{"formula": "Rb₃FeO₄", "sg": "No. 139", "xc": "DFT-PBEsol", "formation energy [eV per atom]": -1.25}
{"formula": "MgY₂", "sg": "No. 139", "case": "(100) plane strained biaxially by +2.25%, remaining dimensions unchanged", "xc": "DFT-HSE06", "density of states within about 0.2 eV of the Fermi level [states/eV per atom]": 0.852, "mean Fermi velocity [10⁵ m/s]": 2.989, "energy relative to the unstrained cell [meV/atom]": 8.904, "mean in-plane stress, positive in tension [GPa]": 2.021}
{"formula": "B₄N₃Sb", "sg": "No. 38", "case": "keeping the B₄N₃As lattice", "xc": "v2-sregTM", "calculated band gap [eV]": 0.00}
{"formula": "Pd₂Al", "sg": "No. 62", "xc": "DFT-r2SCAN", "lattice constant a [Å]": 5.422, "lattice constant b [Å]": 4.073, "lattice constant c [Å]": 7.804, "density [g/cm³]": 9.242, "mean distance to the nearest neighbour [Å]": 2.550, "experimental value": "density 9.339 g/cm³ (X-ray)"}
{"formula": "YSeH", "sg": "P-6m2", "xc": "SCAN", "calculated smallest direct gap [eV]": 2.335}
{"formula": "LiNbO3-type zinc metatitanate", "sg": "No. 161", "case": "uniaxial [0001] strain of +1.2%", "xc": "DFT-HSE06", "lattice constant a [Å]": 5.074, "lattice constant c [Å]": 13.90, "density [g/cm³]": 5.183, "mean distance to the nearest neighbour [Å]": 1.886, "shortest distance from Zn to its first shell of neighbours [Å]": 2.028, "longest distance from Zn to its first shell of neighbours [Å]": 2.242, "experimental value": "unstrained ZnTiO3 (R3c): a = 5.095, c = 13.718 Å (powder X-ray diffraction); unstrained ZnTiO3 (R-3): density 5.12 g/cm³ (298 K)"}
{"formula": "WS2", "sg": "P-6m2", "case": "at 1.5 GPa", "xc": "r2SCAN+rVV10", "hole mass (harmonic mean over directions) [m_e]": 0.817, "experimental value": "WS2 (single layer, P63/mmc): hole mass 0.4 m_e (monolayer, film, 110 K, ARPES)"}
{"formula": "In₂PAs", "sg": "No. 164", "case": "ordering with P3̄m1 symmetry, 12% of pairs unlike", "xc": "DFT-HSE06", "remark": "doubtful: it includes the strain energy of another functional's geometry", "formation energy [eV per atom]": 0.00}